DFT results

With HSE, we obtain for Cd₆Zn₄SeSTe₈ (P1, no. 1) a theoretical band gap of 1.64 eV.

With r²SCAN-L, we obtain for HoSCl (Pmmn, no. 59) a theoretical band gap of 0.85 eV.

With r²SCAN, we obtain for ScLu₃Ge₄ (Cm, no. 8) (+1% biaxial strain parallel to (010)) a density of states within about 0.2 eV of the Fermi energy of 0.411 states/eV per atom, an E(ε) − E(0) of 2.501 meV per atom and a mean biaxial stress (tension positive) of 1.942 GPa.

Calculations on A15 V3Ge (Pm-3n) (+1% uniaxial strain along [110]) with vdW-DF3-opt1 yield a volume per atom of 13.1 A^3/atom. In the lab, unstrained V3Ge (Pm-3n) shows a volume of 13.69 Å³/atom (diffraction).

With optPBE-vdW, we obtain for Zn₄FeMn (Immm, no. 71) a magnetization M of 0.85 μ_B/atom.

Calculations on CrNi (Pm-3m) with r²SCAN yield a volume per atom of 12.3 A^3/atom.

With SevenNet-0 (machine-learned potential), we obtain for a sheet of BiOI an in-plane ⟨Y2D⟩ of 65.54 N/m.

Calculations on Mn₂FeTe₄ (C2/m, no. 12) with r²SCAN (remark: doubtful: it includes the strain energy of another functional's geometry) yield an E_form of -0.21 eV/atom.